First-principles data

Task: estimate the LDA+U result for Pb2SnTiO6 in P4mm, tetragonal.
Answer: V/N 13 Å³ per atom

Q: What does GGA-PBEsol give for Zn4GeSiO8 in I-4?
A: The V/N is 12 Å³ per atom.

Task: estimate the GGA-PBEsol result for CaCd2As2 in P-3m1.
Answer: mass per unit volume 5.844 g/cm³, ⟨d_NN⟩ 2.762 Å, unit-cell edge length a 4.379 Å, c 7.095 Å and Ca-site bond length averaged over the 6 nearest neighbours 3.027 Å
In experiments on CaCd2As2 (P-3m1), the density is 5.74 g/cm³ (CaAl2Si2 type, X-ray density, X-ray diffraction) and a = 4.391, c = 7.184 Å.

Task: estimate the GGA-PBE result for CuAl3 in Pm-3m, cubic.
Answer: V/N 15 Å³ per atom

Task: estimate the PET-OMat-S+D3(BJ) (machine-learned potential) result for ordered Ga0.8Al0.2P0.4As0.6 in R3m, rhombohedral ((0001) biaxial strain, ε = -1.5%).
Answer: strain energy per atom 5.121 meV per atom and direction-averaged in-plane stress σ_ip (positive for tension) -2.601 GPa

Task: estimate the PET-OMat-S (machine-learned potential) result for ordered AlAs0.5Sb0.5 in R3m, rhombohedral ((0001) biaxial strain, ε = +0.75%).
Answer: lowest zone-center optical phonon frequency (negative if imaginary) 59.23 1/cm

Task: estimate the optB86b-vdW result for YHF in F-43m, cubic.
Answer: DOS near E_F (about ±0.2 eV) 0.413 states/eV per atom and avg. Fermi velocity v_F 4.373 10⁵ m/s

Task: estimate the GGA-PBE result for BaPbTeSe in R3m, rhombohedral ([0001] axis strained uniaxially by -0.5%).
Answer: unit-cell edge length a 4.707 Å, c 22.84 Å, mass per unit volume 6.265 g/cm³, ⟨d_NN⟩ 3.251 Å, shortest bond length from Pb to its first coordination sphere 3.238 Å and longest Pb–neighbour distance in the first coordination sphere 3.268 Å

Task: estimate the PET-MAD-S 1.6+D3(BJ) (machine-learned potential) result for GaS in R-3m, rhombohedral ([1-100] axis strained uniaxially by -1%).
Answer: strain energy per atom 0.695 meV per atom and tension-positive uniaxial stress -1.056 GPa

Q: What does optB88-vdW give for InPbAsI2 in P-6m2 (on the lattice of YPbAsI2) (remark: doubtful)?
A: The DOS near E_F (about ±0.2 eV) is 0.222 states/eV per atom.

Q: What does B3LYP give for InSb-I (P = 4 GPa)?
A: The theoretical VBM–CBM gap is 0.8 eV.
Experiment gives InSb (ZnS type, F-43m) at ambient pressure a band gap of 0.17 eV (298 K).

Q: What does SevenNet-l3i5 (machine-learned potential) give for hexagonal Laves phase TaCr2 (remark: without LO-TO splitting)?
A: The highest phonon wavenumber at q = 0 (without LO–TO splitting) is 340 1/cm.

Task: estimate the r²SCAN result for Na2NI in P-6m2, hexagonal (in the Na2NBr lattice).
Answer: DOS near E_F (about ±0.2 eV) 0.376 states/eV per atom

Q: What does GGA-PBE give for CTiO4 in F-43m, cubic (remark: without LO-TO splitting)?
A: The highest phonon wavenumber at q = 0 (without LO–TO splitting) is 1130 1/cm.

Q: What does LDA give for InGaS3 in Cm (+0.75% biaxial strain in the (010) plane)?
A: The V/N is 21 Å³ per atom.

Task: estimate the HSE06@PBE result for GaAlN2 in Pmn21 (+2.4% uniaxial strain along [100]).
Answer: theoretical minimum direct band gap 3.986 eV

Task: estimate the GGA-PBE result for Ir2PtNiSi4 in Pm, monoclinic (in the Co2PtNiSi4 lattice).
Answer: ⟨d_NN⟩ 2.323 Å and d_avg (Ir site to first-shell neighbours) 2.483 Å

Task: estimate the LDA result for ordered Si0.5Ge0.25Sn0.25 in Pmma, orthorhombic ([100] axis strained uniaxially by +1.6%).
Answer: unit-cell edge length a 4.065 Å, b 4.045 Å, c 11.45 Å, mass per unit volume 4.365 g/cm³, ⟨d_NN⟩ 2.443 Å and shortest bond length from Si to its first coordination sphere 2.390 Å

Q: What does GGA-PBE give for ordered Ta0.5Nb0.5N in Pmm2, orthorhombic ((100) biaxial strain, ε = +1.2%)?
A: The DOS near E_F (about ±0.4 eV) is 0.094 states/eV per atom, the strain energy per atom is 7.072 meV per atom and the direction-averaged in-plane stress σ_ip (positive for tension) is 8.615 GPa.

Q: What does GGA-PBEsol give for ordered GaSn0.75Ge0.25 in I-42m, tetragonal (remark: doubtful)?
A: The DOS near E_F (about ±0.2 eV) is 0.441 states/eV per atom.

Q: What does GGA-PBEsol give for BeTeO4 in I-4 (+1.8% shear strain between [100] and [001])?
A: The ε(0) is 6.

Task: estimate the GGA-PBEsol result for Ga3PSb2 in Imm2 (-1.2% biaxial strain in the (010) plane).
Answer: V/N 25 Å³ per atom

Q: What does GGA-PBE give for B1 ZnO?
A: The ε(0) is 30.
Measurements on ZnO (wurtzite, P63mc) find a static permittivity of 8.5 (298 K).

Task: estimate the GGA-PBE result for Be in P6_3/mmc, hexagonal ((0001) in-plane biaxial strain of +1.6%, no out-of-plane cell relaxation) (remark: doubtful).
Answer: lowest zone-center optical phonon frequency (negative if imaginary) 489.1 1/cm

Task: estimate the GGA-PBEsol result for YSc2AlN4 in R-3m, rhombohedral.
Answer: V/N 11 Å³ per atom

Task: estimate the GGA-PBEsol result for ZrAu2 in I4/mmm, tetragonal.
Answer: mass per unit volume 14.72 g/cm³, ⟨d_NN⟩ 2.883 Å, unit-cell edge length a 3.541 Å, c 8.731 Å and Au-site bond length averaged over the 10 nearest neighbours 2.897 Å
When it is measured, a = 3.544, c = 8.732 Å (MoSi2 type).

Task: estimate the r2SCAN+D3(BJ) result for GaAlSb2 in Pmc21.
Answer: directional harmonic mean hole mass ⟨1/m_h*⟩⁻¹ 0.162 m_0

Task: estimate the HSEsol result for Na2TiMoO6 in R3, rhombohedral ((0001) biaxial strain, ε = -1.5%).
Answer: theoretical minimum direct band gap 3.351 eV

Task: estimate the GGA-PBE result for ordered GeTe0.5Se0.5 in R3m, rhombohedral ((0001) biaxial strain, ε = -1%).
Answer: theoretical minimum direct band gap 0.616 eV

Q: What does HSE give for FeTe in P63/mmc (remark: not the ground state)?
A: The largest local spin magnetic moment μ_spin is 3.329 μ_B.
In the lab, FeTe (P4/nmm) shows an ordered moment of 2 μB (for Fe, approximate value, slight excess Fe, neutron diffraction).

Task: estimate the PBE+D3(BJ) result for Mo2SSe3 in P3m1.
Answer: unit-cell edge length a 3.244 Å, c 12.56 Å, mass per unit volume 6.685 g/cm³ and ⟨d_NN⟩ 2.486 Å

Q: What does GGA-PBEsol give for KSrCO3F in P-6m2, hexagonal ((0001) in-plane biaxial strain of +2%, no out-of-plane cell relaxation)?
A: The theoretical minimum direct band gap is 4.252 eV.
Experiment gives unstrained KSrCO3F (P-6m2) an optical gap of 6.36 eV (single crystal, UV transmission cut-off wavelength).